tetragonal Li3Mn2As2 [P4mm, tetragonal]
functional: r2SCAN
maximum local magnetic moment: 3.70 Bohr magnetons
spontaneous magnetization: 0.00 T
magnitude of the spin polarisation of the Fermi-level density of states: 0.0 %
energy of the lowest non-ferromagnetic order relative to the ferromagnetic state: -187 meV per magnetic atom

monoclinic Rb2MnP2O7 [Cm, monoclinic]
functional: r2SCAN+U
maximum local magnetic moment: 4.18 Bohr magnetons
spontaneous magnetization: 0.00 T
energy of the lowest non-ferromagnetic order relative to the ferromagnetic state: -4 meV per magnetic atom

tetragonal K2ReI2Cl4 [I4/mmm, tetragonal]
functional: r2SCAN+rVV10
maximum local magnetic moment: 1.81 Bohr magnetons
spontaneous magnetization: 0.00 T
energy of the lowest non-ferromagnetic order relative to the ferromagnetic state: -21.2 meV per magnetic atom

rhombohedral AgMnF3 [R-3, rhombohedral]
functional: r2SCAN+U
remark: the magnetic order is undecided
maximum local magnetic moment: 4.24 Bohr magnetons
spontaneous magnetization: 0.79 T
energy of the lowest non-ferromagnetic order relative to the ferromagnetic state: 0.0 meV per magnetic atom

rhombohedral Mn4Ni4PtGa [R-3m, rhombohedral]
functional: r2SCAN
maximum local magnetic moment: 3.83 Bohr magnetons
spontaneous magnetization: 1.74 T
magnitude of the spin polarisation of the Fermi-level density of states: 51 %
energy of the lowest non-ferromagnetic order relative to the ferromagnetic state: 6 meV per magnetic atom

hexagonal Ta2Ni3P [P63/mmc, hexagonal]
functional: r2SCAN
maximum local magnetic moment: 0.56 Bohr magnetons
spontaneous magnetization: 0.41 T
magnitude of the spin polarisation of the Fermi-level density of states: 17 %
energy of the lowest non-ferromagnetic order relative to the ferromagnetic state: 25 meV per magnetic atom

orthorhombic Li5Cr3O8 [F222, orthorhombic]
functional: r2SCAN+U
maximum local magnetic moment: 2.11 Bohr magnetons
spontaneous magnetization: 0.61 T
magnitude of the spin polarisation of the Fermi-level density of states: 100 %
energy of the lowest non-ferromagnetic order relative to the ferromagnetic state: 5 meV per magnetic atom

full-Heusler GdPd2Bi
functional: PBE
maximum local magnetic moment: 6.96 Bohr magnetons
spontaneous magnetization: 0.00 T
magnitude of the spin polarisation of the Fermi-level density of states: 0.0 %
energy of the lowest non-ferromagnetic order relative to the ferromagnetic state: -3 meV per magnetic atom

zircon-type TbCrO4
functional: PBE
remark: 4f moments left out
maximum local magnetic moment: 0.74 Bohr magnetons
spontaneous magnetization: 0.14 T
magnitude of the spin polarisation of the Fermi-level density of states: 100 %
energy of the lowest non-ferromagnetic order relative to the ferromagnetic state: 13 meV per magnetic atom
measured: TbCrO4 (I41/a): ordered moment = 8.97 μB (for Tb, 2 K, neutron powder diffraction)

monoclinic SrCoSi2O6 [C2/c, monoclinic]
functional: r2SCAN+U
maximum local magnetic moment: 2.64 Bohr magnetons
spontaneous magnetization: 0.00 T
energy of the lowest non-ferromagnetic order relative to the ferromagnetic state: -2 meV per magnetic atom

monoclinic Co2FeSb3O12 [P21/c, monoclinic]
functional: r2SCAN+U
maximum local magnetic moment: 4.03 Bohr magnetons
spontaneous magnetization: 0.00 T
energy of the lowest non-ferromagnetic order relative to the ferromagnetic state: -89 meV per magnetic atom

tetragonal MnO(SO4) [P4/n, tetragonal]
functional: r2SCAN+U
maximum local magnetic moment: 2.15 Bohr magnetons
spontaneous magnetization: 0.00 T
energy of the lowest non-ferromagnetic order relative to the ferromagnetic state: -66.9 meV per magnetic atom

cubic K2NaCrCl6 [Fm-3m, cubic]
functional: r2SCAN+U+rVV10
maximum local magnetic moment: 2.72 Bohr magnetons
spontaneous magnetization: 0.00 T
energy of the lowest non-ferromagnetic order relative to the ferromagnetic state: -2 meV per magnetic atom

La2CrO2I4 [C2/m]
functional: r2SCAN+U
remark: the magnetic order is undecided
maximum local magnetic moment: 3.78 Bohr magnetons
spontaneous magnetization: 0.17 T
energy of the lowest non-ferromagnetic order relative to the ferromagnetic state: 0.0 meV per magnetic atom

tetragonal CrGeO4 [I41md, tetragonal]
functional: r2SCAN
maximum local magnetic moment: 1.78 Bohr magnetons
spontaneous magnetization: 0.41 T
magnitude of the spin polarisation of the Fermi-level density of states: 100 %
energy of the lowest non-ferromagnetic order relative to the ferromagnetic state: 30 meV per magnetic atom

EuDyCuS3 [Pnma]
functional: r2SCAN
remark: 4f moments left out; the magnetic order is undecided
maximum local magnetic moment: 6.81 Bohr magnetons
spontaneous magnetization: 0.64 T
magnitude of the spin polarisation of the Fermi-level density of states: 78 %
energy of the lowest non-ferromagnetic order relative to the ferromagnetic state: 0.0 meV per magnetic atom

Mn2GaS4 [Fd-3m]
functional: r2SCAN
maximum local magnetic moment: 4.10 Bohr magnetons
spontaneous magnetization: 0.79 T
magnitude of the spin polarisation of the Fermi-level density of states: 93 %
energy of the lowest non-ferromagnetic order relative to the ferromagnetic state: 25 meV per magnetic atom

tetragonal U4Si2C3 [P4/mmm, tetragonal]
functional: PBE
maximum local magnetic moment: 1.71 Bohr magnetons
spontaneous magnetization: 0.00 T
magnitude of the spin polarisation of the Fermi-level density of states: 0.0 %
energy of the lowest non-ferromagnetic order relative to the ferromagnetic state: -15 meV per magnetic atom

Heusler GdAg2In
functional: PBE
maximum local magnetic moment: 7.00 Bohr magnetons
spontaneous magnetization: 0.00 T
magnitude of the spin polarisation of the Fermi-level density of states: 0.0 %
energy of the lowest non-ferromagnetic order relative to the ferromagnetic state: -7 meV per magnetic atom

NiFe2O2F4 [P42/mnm]
functional: r2SCAN+U
maximum local magnetic moment: 3.91 Bohr magnetons
spontaneous magnetization: 0.00 T
energy of the lowest non-ferromagnetic order relative to the ferromagnetic state: -76 meV per magnetic atom

rhombohedral NaV3(SO4)2(OH)6 [R-3m, rhombohedral]
functional: r2SCAN+U
remark: the magnetic order is undecided
maximum local magnetic moment: 1.56 Bohr magnetons
spontaneous magnetization: 0.27 T
energy of the lowest non-ferromagnetic order relative to the ferromagnetic state: 0.0 meV per magnetic atom

tetragonal Mn5AuSn2 [P4/mmm, tetragonal]
functional: r2SCAN
maximum local magnetic moment: 4.09 Bohr magnetons
spontaneous magnetization: 0.00 T
magnitude of the spin polarisation of the Fermi-level density of states: 0.0 %
energy of the lowest non-ferromagnetic order relative to the ferromagnetic state: -85 meV per magnetic atom

tetragonal MnB2O4 [I4122, tetragonal]
functional: r2SCAN+U+rVV10
maximum local magnetic moment: 4.39 Bohr magnetons
spontaneous magnetization: 0.00 T
energy of the lowest non-ferromagnetic order relative to the ferromagnetic state: -4 meV per magnetic atom

orthorhombic Rb2FeVO5 [P212121, orthorhombic]
functional: r2SCAN
maximum local magnetic moment: 3.50 Bohr magnetons
spontaneous magnetization: 0.00 T
energy of the lowest non-ferromagnetic order relative to the ferromagnetic state: -307 meV per magnetic atom

gamma-LiFeO2
functional: r2SCAN+U
maximum local magnetic moment: 3.96 Bohr magnetons
spontaneous magnetization: 0.00 T
energy of the lowest non-ferromagnetic order relative to the ferromagnetic state: -176 meV per magnetic atom
measured: ordered moment = 4.5 μB (tetragonal, for Fe, 77 K)

orthorhombic LaVO3 [Pnma, orthorhombic]
functional: r2SCAN+U
maximum local magnetic moment: 1.47 Bohr magnetons
spontaneous magnetization: 0.00 T
energy of the lowest non-ferromagnetic order relative to the ferromagnetic state: -25 meV per magnetic atom
measured: ordered moment = 1.3 μB (distorted perovskite, for V, neutron scattering)

orthorhombic Nb3Mn2FeB4 [Pmmn, orthorhombic]
functional: r2SCAN
maximum local magnetic moment: 3.78 Bohr magnetons
spontaneous magnetization: 0.00 T
magnitude of the spin polarisation of the Fermi-level density of states: 0.0 %
energy of the lowest non-ferromagnetic order relative to the ferromagnetic state: -195 meV per magnetic atom

monoclinic AgCoCrF7 [Cc, monoclinic]
functional: r2SCAN+rVV10
maximum local magnetic moment: 2.98 Bohr magnetons
spontaneous magnetization: 0.00 T
energy of the lowest non-ferromagnetic order relative to the ferromagnetic state: -58 meV per magnetic atom

orthorhombic RbCrI3 [Pnma, orthorhombic]
functional: r2SCAN
maximum local magnetic moment: 3.83 Bohr magnetons
spontaneous magnetization: 0.25 T
magnitude of the spin polarisation of the Fermi-level density of states: 100 %
energy of the lowest non-ferromagnetic order relative to the ferromagnetic state: 81 meV per magnetic atom

Na3Mn4O8 [C2/m]
functional: r2SCAN
maximum local magnetic moment: 3.28 Bohr magnetons
spontaneous magnetization: 0.50 T

tetragonal Cs2AuCrCl6 [I4/mmm, tetragonal]
functional: r2SCAN+U
maximum local magnetic moment: 2.83 Bohr magnetons
spontaneous magnetization: 0.00 T
energy of the lowest non-ferromagnetic order relative to the ferromagnetic state: -16 meV per magnetic atom

cubic ZrFeCo2 [Fm-3m, cubic]
functional: r2SCAN
maximum local magnetic moment: 3.26 Bohr magnetons
spontaneous magnetization: 1.20 T
magnitude of the spin polarisation of the Fermi-level density of states: 30 %
energy of the lowest non-ferromagnetic order relative to the ferromagnetic state: 141 meV per magnetic atom